orthorhombic ordered PbSe₀.₅Te₀.₅ (Pmmn, #59), neutral Pb_{Te}, 32-site supercell, all Δμ = 0 relative to the elemental phases by MACE-MPA-0 (machine-learned potential) -> defect formation enthalpy ΔHf 1.87 eV
tetragonal Ni₅AgTe₈ (I4̄m2, #119), neutral V_{Ni} (6-fold site), periodic cell with 28 atoms by r2SCAN -> DOS near EF (about ±0.4 eV) 0.631 states/eV per atom
cubic trithorium tetraphosphide (I4̄3d, #220), Si_{P}, site fraction 1/16 by mTASK -> calculated largest Eg near the Fermi energy 0.316 eV, calculated HOMO-LUMO energy gap ΔEHL 0.000 eV; vs expt.: undoped Th3P4 (I-43d): band gap 0.44 eV (experimental value quoted from Schoenes et al.)
tetragonal Bi₂Ba₅O₂ (P4/mmm, #123), neutral V_{O}, 36-site supercell, all Δμ = 0 relative to the elemental phases by PBEsol -> defect formation enthalpy ΔHf 5.37 eV
rhombohedral ZnCu₂PdY₄(112̄0) (R3̄m, #166), 9.8 Å slab by r2SCAN -> average nearest-neighbour interatomic distance 2.841 Å, z_max − z_min of the slab's atomic positions 7.563 Å, closest atom–atom distance 2.782 Å
trigonal Al₂CuCo₃ (P3m1, #156) by PBEsol -> DOS near EF (about ±0.2 eV) 0.994 states/eV per atom, spin polarisation in the vicinity of the Fermi level -42.60 %, Hill shear modulus 71.01 GPa, Hill-averaged Young's modulus 184.2 GPa, C11 276.0 GPa, C12 126.7 GPa
triclinic HgZn₃Cd₂S₅Te (P1, #1) by LDA (remark: doubtful: it includes the strain energy of another functional's geometry) -> formation energy from the elements -0.58 eV/atom
trigonal Nb₂CSe₂ (P3̄m1, #164), 2D form, 1-layer slab by LDA (remark: doubtful: it includes the strain energy of another functional's geometry) -> formation energy from the elements -0.83 eV/atom
triclinic Ga₅NbSe₉ (P1, #1), near pair by SCAN+rVV10 -> calculated largest Eg near the Fermi energy 0.745 eV, calculated HOMO-LUMO energy gap ΔEHL 0.745 eV
monoclinic In₂Al₁₆Cu₉Ag₉ (Cm, #8), middle dopant–dopant configuration by HSE06 (remark: doubtful: it includes the strain energy of another functional's geometry) -> pair interaction energy E_int (negative values indicate attraction) -0.081 eV
Pt2Bi3Te (P-3), Se substituting for Te, 1 in 6 by r2SCAN+SOC -> DOS near EF (about ±0.4 eV) 0.438 states/eV per atom
scheelite-type zirconium orthogermanate, Ca_{Zr}, site fraction 1/4 by LDA -> calculated largest Eg near the Fermi energy 3.667 eV, calculated HOMO-LUMO energy gap ΔEHL 0.000 eV
diindium trisulfide, As_{S} (site 3 of 3) in a sheet, site fraction 1/12 by r2SCAN+D4 (remark: doubtful) -> CBM depth below vacuum 5.31 eV
tetragonal In₅YLa₄(1 1 0) (P4/mmm, #123), 10.8 Å slab by r2SCAN -> DOS near EF (about ±0.2 eV) 0.725 states/eV per atom
tetragonal CuNiCo₂(1 0 0) (I4̄m2, #119), 7.0 Å slab by HSE12s -> DOS near EF (about ±0.2 eV) 0.261 states/eV per atom, spin polarisation in the vicinity of the Fermi level 14.22 %, largest on-site spin moment 2.390 μB
tetragonal ordered CuIn₀.₅Al₀.₅Te₂ (I4̄2m, #121) by PET-OMat-S (machine-learned potential) -> C44 28.29 GPa, Poisson's ratio νH in the Hill approximation 0.310, polycrystalline P-wave velocity 3.662 km/s, vt (polycrystal) 1.920 km/s, Debye temperature from elastic constants 206.9 K
4H-stannic sulfide by EV93 -> calculated largest Eg near the Fermi energy 1.711 eV, calculated HOMO-LUMO energy gap ΔEHL 1.711 eV; vs expt.: band gap 2.22 eV (4-layer polytype, optical absorption)
trigonal YMg₂As₂(101̄1) (P3̄m1, #164), 13.1 Å slab by PBEsol -> WF 2.60 eV
monoclinic indium orthoniobate(0 1 0), 17.4 Å slab by HSE06 -> calculated direct band gap 4.905 eV
MgPtNiAl (F-43m), (110) surface, 17.0 Å film by HSE03 -> WF 4.38 eV
orthorhombic Nd₂LiO₃H(0 1 0) (Immm, #71), 3.6 Å slab by PET-OMat-S (machine-learned potential) -> specific surface energy 0.79 J/m²
tetragonal Al₄Ru₅Ta (P4/mmm, #123), neutral Ru_{Ta}, periodic cell with 40 atoms by PBEsol -> DOS near EF (about ±0.4 eV) 0.676 states/eV per atom
Ag4Te11SI4 (P1), close pair by r2SCAN (remark: doubtful: the reference from which the result counts may be unsound) -> pair interaction energy E_int (negative values indicate attraction) -0.028 eV
Pd3CuGa2 (Ibam), (010) surface, 19.7 Å film by PBEsol (remark: doubtful) -> DOS near EF (about ±0.2 eV) 0.316 states/eV per atom